BaCaSe2 [R-3m] was studied in DFT-PBEsol, where its c33 equals 74.72 GPa, its c44 equals 35.36 GPa, its Poisson's ratio (Hill) equals 0.255, its vL (polycrystal) equals 4.172 km/s, its polycrystalline shear wave velocity equals 2.392 km/s and its Debye temperature ΘD from the average sound velocity equals 254.5 K. Within DFT-PBEsol, As₂IrLa [R-3m] is found to have a c33 of 149.9 GPa, a c44 of 77.53 GPa, a Poisson's ratio (Hill) of 0.281, a vL (polycrystal) of 4.617 km/s, a polycrystalline shear wave velocity of 2.549 km/s and a Debye temperature ΘD from the average sound velocity of 311.7 K. molybdenum phosphide [P-6m2] was studied in DFT-r2SCAN, where its c33 equals 514.0 GPa, its c44 equals 174.2 GPa, its Poisson's ratio (Hill) equals 0.239, its vL (polycrystal) equals 7.616 km/s, its polycrystalline shear wave velocity equals 4.462 km/s and its Debye temperature ΘD from the average sound velocity equals 605.0 K. Experimentally, MoP (P-6m2) has a Debye temperature of 573 K (hexagonal WC-type, single crystal, calorimetric, specific heat). Within DFT-PBEsol, Sc4SbGaN2 [P-6m2] is found to have a c33 of 223.2 GPa, a c44 of 72.96 GPa, a Poisson's ratio (Hill) of 0.239, a vL (polycrystal) of 6.465 km/s, a polycrystalline shear wave velocity of 3.785 km/s and a Debye temperature ΘD from the average sound velocity of 496.8 K. S₂Se₂TiW [P-6m2] was studied in rVV10, where its c33 equals 53.78 GPa, its c44 equals 8.60 GPa and its Poisson's ratio (Hill) equals 0.288. LaRuCoB2 [I-4m2] was studied in DFT-HSE06, where its c33 equals 199.8 GPa, its c44 equals 32.84 GPa, its Poisson's ratio (Hill) equals 0.274, its vL (polycrystal) equals 5.505 km/s, its polycrystalline shear wave velocity equals 3.073 km/s and its Debye temperature ΘD from the average sound velocity equals 417.8 K. Within DFT-PBEsol, Sn4C5 [I4/m] is found to have a c33 of 189.6 GPa, a c44 of 31.71 GPa, a Poisson's ratio (Hill) of 0.323, a vL (polycrystal) of 5.049 km/s, a polycrystalline shear wave velocity of 2.583 km/s and a Debye temperature ΘD from the average sound velocity of 354.9 K. BaCdSn [P6₃mc] was studied in DFT-PBEsol, where its c33 equals 31.84 GPa, its c44 equals 35.76 GPa, its Poisson's ratio (Hill) equals 0.229, its vL (polycrystal) equals 3.190 km/s, its polycrystalline shear wave velocity equals 1.891 km/s and its Debye temperature ΘD from the average sound velocity equals 198.5 K. Within DFT-HSE06, CaCoMnP₂ [I-4m2] is found to have a c33 of 92.22 GPa, a c44 of 90.74 GPa, a Poisson's ratio (Hill) of 0.145, a vL (polycrystal) of 6.662 km/s, a polycrystalline shear wave velocity of 4.291 km/s and a Debye temperature ΘD from the average sound velocity of 579.0 K. Within DFT-PBEsol, TiMo2SiC4 [P3m1] is found to have a c33 of 228.2 GPa, a c44 of 66.86 GPa, a Poisson's ratio (Hill) of 0.381, a vL (polycrystal) of 7.213 km/s, a polycrystalline shear wave velocity of 3.167 km/s and a Debye temperature ΘD from the average sound velocity of 463.8 K. Within DFT-PBEsol, rhombohedral Ir₃Te₈ is found to have a c33 of 145.3 GPa, a c44 of 68.20 GPa, a Poisson's ratio (Hill) of 0.213, a vL (polycrystal) of 3.912 km/s, a polycrystalline shear wave velocity of 2.361 km/s and a Debye temperature ΘD from the average sound velocity of 269.5 K. Within DFT-PBEsol, Al₃CoTi₂ [P4/mmm] is found to have a c33 of 185.2 GPa, a c44 of 127.0 GPa, a Poisson's ratio (Hill) of 0.241, a vL (polycrystal) of 7.386 km/s, a polycrystalline shear wave velocity of 4.314 km/s and a Debye temperature ΘD from the average sound velocity of 587.5 K. Within DFT-PBEsol, CuRuSn [P4/nmm] is found to have a c33 of 243.2 GPa, a c44 of 73.19 GPa and a Poisson's ratio (Hill) of 0.368. Within DFT-PBEsol, Ba2LiCu [P4/mmm] is found to have a c33 of 18.28 GPa, a c44 of 10.72 GPa, a Drude plasma energy ħω_p averaged over directions of 3.515 eV, a ħω_p,ab of 3.717 eV, a c-axis unscreened plasma energy of 3.073 eV and a bulk resistivity × MFP, directional mean of 16.98 10⁻¹⁶ Ω m². Within DFT-PBEsol, BeHMgSb [P3m1] is found to have a c33 of 96.85 GPa, a c44 of 25.77 GPa, a Poisson's ratio (Hill) of 0.312, a vL (polycrystal) of 4.666 km/s, a polycrystalline shear wave velocity of 2.439 km/s and a Debye temperature ΘD from the average sound velocity of 328.1 K. ZrNi5As [P4/mmm] was studied in DFT-PBEsol, where its c33 equals 234.6 GPa, its c44 equals 60.72 GPa, its Poisson's ratio (Hill) equals 0.364, its vL (polycrystal) equals 5.471 km/s, its polycrystalline shear wave velocity equals 2.532 km/s and its Debye temperature ΘD from the average sound velocity equals 362.4 K.